Calculated properties

Within HSE06, IrPdTe3 (Cmc21) is found to have a calculated E_gap of 0.00 eV.

VNb3Sr4O12 (Im-3m) was studied in r²SCAN+U, where its Nb–O nearest-neighbor distance equals 1.97 angstrom, its V–O nearest-neighbor distance equals 2.04 angstrom and its Sr–O nearest-neighbor distance equals 2.84 angstrom.

Experimentally, Na2Mn2(C2O4)(SO3)2·2H2O (C2/c) has a volume of 11.71 Å³/atom (296 K, diffraction). Within r²SCAN+U+rVV10, Na2Mn2(C2O4)(SO3)2·2H2O (C2/c) is found to have an average volume per atom of 11.5 Å³/atom.

Within r²SCAN shifted to the HSE06 gap, MgCsAsO4 (R-3) is found to have a zero-frequency electronic refractive index of 1.65, an electronic dielectric constant of 2.72, a n(589 nm) of 1.67, a Δn (long-wavelength limit) of 0.005, a Δn(589 nm) of 0.005 and an Abbe number (νd) of 56.